C11, by material and method

wurtzite GaN (P63mc). Calculations give 366 GPa with r²SCAN+rVV10, 360.3 GPa with LDA, 366.9 GPa with HSE06, 369 GPa with PBE0, 309 GPa with BLYP, 323.4 GPa with PBE, 367.7 GPa with r²SCAN+D3(BJ) and 330.6 GPa with PW91. In the lab it is 373 GPa (wurtzite, 300 K).

CsCl-type CsBr. Calculations give 28.4 GPa with HSE06, 36.8 GPa with LDA, 31.2 GPa with PBEsol, 28.5 GPa with PBE0, 30.64 GPa with r2SCAN, 26.2 GPa with revPBE+D3, 26.86 GPa with PBE and 31.2 GPa with vdW-DF-cx. Measurements give 30.7 GPa (CsCl type, single crystal, 298 K) and 30.63 GPa (CsCl type, single crystal, 298 K, adiabatic).

UPt3 (P63/mmc). Calculations give 280 GPa with r2SCAN. Measurements give 309.3 GPa (hexagonal, single crystal, 300 K, pulse echo).

BN (F-43m). Calculations give 841 GPa with PBE0, 841 GPa with HSE06, 779.7 GPa with PBE, 585.8 GPa with SevenNet-0 (machine-learned potential), 791.7 GPa with PBE+D3, 820.6 GPa with LDA, 841 GPa with r²SCANh and 781 GPa with revTPSS. In the lab it is 820 GPa.